PBEsol gives PdAuAg2 (Pmm2) a length of lattice vector a of 2.832 Å, a length of lattice vector b of 4.682 Å and a unit-cell edge length c of 4.860 Å.
r2SCAN gives cubic Y-Rh compound YRh$_{2}$ (Fd$\bar{3}$m) a length of lattice vector a of 7.504 Å. Measurements on it find a = 7.459 Å (diffraction).
PBEsol gives trigonal VMoN$_{2}$ (vanadium molybdenum nitride) (P$\bar{3}$m1) a length of lattice vector a of 2.780 Å, a unit-cell edge length c of 5.443 Å, a density of 7.974 g cm⁻³, a mean distance to the closest neighbouring atom of 2.079 Å and a closest atom–atom distance of 2.053 Å.
PBE+D3(BJ) gives a germanium-on-phosphorus substitution in orthorhombic BPS$_{4}$ (I222) (with 16.7% germanium) a length of lattice vector a of 5.277 Å, a length of lattice vector b of 5.324 Å, a unit-cell edge length c of 9.034 Å, a ⟨d$_{NN}$⟩ (dopant site, 4-fold coordination) of 2.217 Å and an atomic volume change ΔΩ/Ω$_{0}$ of 0.472 %.
PBEsol predicts that an ultrathin sheet of BiSb$_{3}$Te$_{6}$ has a length of lattice vector a of 4.259 Å, a length of lattice vector b of 7.399 Å, a mean distance to the closest neighbouring atom of 3.009 Å, a distance between the outermost atomic planes of 7.409 Å and an average bond length from Te to its 3 closest atoms of 3.046 Å.
r2SCAN predicts that an iron-on-iridium substitution in rhombohedral IrCo$_{3}$Si$_{4}$ (iridium cobalt silicide) (R3) (substituted fraction x = 1/4) has a length of lattice vector a of 6.311 Å, a unit-cell edge length c of 7.739 Å, a ⟨d$_{NN}$⟩ (dopant site, 13-fold coordination) of 2.526 Å and an atomic volume change ΔΩ/Ω$_{0}$ of -1.580 %.
PBE gives Co substituting for Cu (site 1 of 2) in Cu3AsS4 (Pmn21) (1 in 12) a length of lattice vector a of 7.492 Å, a length of lattice vector b of 6.465 Å, a unit-cell edge length c of 6.192 Å, a ⟨d$_{NN}$⟩ (dopant site, 4-fold coordination) of 2.204 Å and an atomic volume change ΔΩ/Ω$_{0}$ of 0.221 %.
PBE+D3(BJ) predicts that HfSSe (P-3m1) has a length of lattice vector a of 3.657 Å and a unit-cell edge length c of 11.84 Å. Experimentally, it has a = 3.694 Å (CdI2 type).
PBEsol gives monoclinic ScAl$_{3}$N$_{4}$ (scandium aluminum nitride) (Cm) a length of lattice vector a of 11.54 Å, a length of lattice vector b of 3.209 Å, a unit-cell edge length c of 5.605 Å, a density of 3.329 g cm⁻³, a mean distance to the closest neighbouring atom of 1.912 Å and an interaxial angle β in the conventional cell of 119.0 degrees.
PBEsol gives tetragonal O$_{2}$Si (I4$_{1}$/amd) a length of lattice vector a of 3.501 Å, a unit-cell edge length c of 8.471 Å, a density of 3.844 g cm⁻³, a mean distance to the closest neighbouring atom of 1.766 Å and a closest atom–atom distance of 1.766 Å. When O2Si (amorphous, fused quartz fiber) is measured, the density is 2.2 g/cm³.
PBEsol gives tetragonal SbSe$_{3}$ (P4/mmm) a length of lattice vector a of 2.888 Å, a unit-cell edge length c of 11.31 Å, a density of 6.315 g cm⁻³, a mean distance to the closest neighbouring atom of 2.811 Å and a closest atom–atom distance of 2.794 Å.
PBEsol predicts that L10 AuCu (P4/mmm) (remark: doubtful) has a length of lattice vector a of 2.824 Å. In experiments on it, a = 2.8, c = 3.67 Å (diffraction).